| formula | symmetry | system | expt. | theory | remark | volume [Å³ per atom] |
|---|---|---|---|---|---|---|
| MgZnO2 | Cmmm | - | - | PBE | - | 12.8 |
| NaMnAsO4 | Pnma, no. 62 | - | volume 12.76 Å³/atom (diffraction) | PBE+U | - | 13.4 |
| orthorhombic MgSiN2 | - | under biaxial strain of +2% in the (010) plane | - | MACE-MPA-0 (machine-learned potential) | - | 11.1 |
| Tl2Au2SnS4 | Ibam, no. 72 | - | - | PBE | - | 27.8 |
| clausthalite (PbSe) | - | - | volume 28.67 Å³/atom (298 K, diffraction) | GFN1-xTB (tight binding) | - | 26.0 |
| ordered Sc0.6In0.4N | C2/m, no. 12 | +0.5% [001] uniaxial strain | - | MACE-MPA-0 (machine-learned potential) | - | 12.1 |
| Pt6Au5Zn | P-6m2 | -0.8% biaxial strain in the (10-10) plane | - | PET-MAD-S 1.6 (machine-learned potential) | - | 16.0 |
| ZrGeO4 | Pmmm, no. 47 | - | ZrGeO4 (I41/a): volume 10.41 Å³/atom (diffraction) | PBE | - | 11.6 |
| K5AgSe3 | P-62m, no. 189 | under biaxial strain of +1.5% in the (0001) plane | - | PBE+D3(BJ) | - | 36.1 |
| Hf3VCN3 | I4mm, no. 107 | under biaxial strain of -0.5% in the (001) plane | - | PBE | doubtful | 11.2 |
| cubic SrZrO3 | Pm-3m, no. 221 | - | SrZrO3 (Pnma): volume 13.79 Å³/atom (diffraction) | PBE | - | 14.4 |
| layered alpha-LiAlO2 | - | - | LiAlO2 (P41212): volume 10.52 Å³/atom (diffraction) | PET-OMat-S (machine-learned potential) | - | 8.3 |
| FeCoB2 | I-4m2, no. 119 | -1% [100] uniaxial strain | - | PET-OMat-S (machine-learned potential) | - | 7.9 |
| In4As3Sb | Cm | -1% biaxial strain in the (001) plane | - | PBEsol | - | 29.5 |
| ordered Sn0.5Si0.5C | R3m, no. 160 | under biaxial strain of +2.4% in the (0001) plane | - | PBEsol+D3 | - | 13.7 |
| BiAsPI | P3m1 | at 2 GPa | - | PBE+D3 | - | 26.3 |
| CaPbTi2O6 | Pmm2, no. 25 | -0.75% [010] uniaxial strain | - | PBEsol | - | 12.7 |
| Ga2AlAs3 | I-4m2, no. 119 | under biaxial strain of +1% in the (001) plane | - | PET-MAD-S 1.6 (machine-learned potential) | - | 23.1 |
| Hf2ZrTiS8 | P-42m | - | - | LDA | - | 18.9 |
| ordered WS0.5Se1.5 | P-3m1, no. 164 | P-3m1 configuration, 5% heteroatomic pairs | - | GFN1-xTB (tight binding) | - | 18.4 |
| ordered Mg0.125Zn0.875S0.75Se0.25 | P3m1, no. 156 | under biaxial strain of -3% in the (0001) plane | - | PET-OMat-S (machine-learned potential) | - | 20.5 |
| SnSe | Pnma | - | SnSe (Fm-3m): volume 27.27 Å³/atom (diffraction) | PET-OMAD-S (machine-learned potential) | - | 25.6 |
| Ge5Si9 | C2, no. 5 | - | - | MACE-MPA-0 (machine-learned potential) | - | 21.3 |
| Sr3Ru2O7 | I4/mmm | -2.25% biaxial strain in the (100) plane | unstrained Sr3Ru2O7 (I4/mmm): volume 12.96 Å³/atom (diffraction) | PBE | - | 13.0 |
| LaAl2B | P6222 | -1% uniaxial strain along [11-20] | - | PET-OMAD-S (machine-learned potential) | - | 18.1 |
| CuPt-ordered In0.5Ga0.5As | - | - | - | r²SCAN | - | 25.6 |
| antifluorite Cu2Te | - | - | - | SevenNet-l3i5 (machine-learned potential) | - | 19.3 |
| Ti2CN | R-3m, no. 166 | +3% [1-100] uniaxial strain | - | PBE | - | 10.1 |
| ordered CuCl0.5I0.5 | P4mm, no. 99 | - | - | PBE+D3(BJ) | - | 21.6 |
| ordered Hf0.5Zr0.25Ti0.25N | P2/m, no. 10 | under biaxial strain of -1.5% in the (001) plane | - | PBEsol | - | 10.8 |
| Zn3WN4 | P21, no. 4 | - | - | PBEsol | - | 12.4 |
| RuTaNbO6 | C2/m, no. 12 | - | - | SevenNet-0 (machine-learned potential) | - | 11.8 |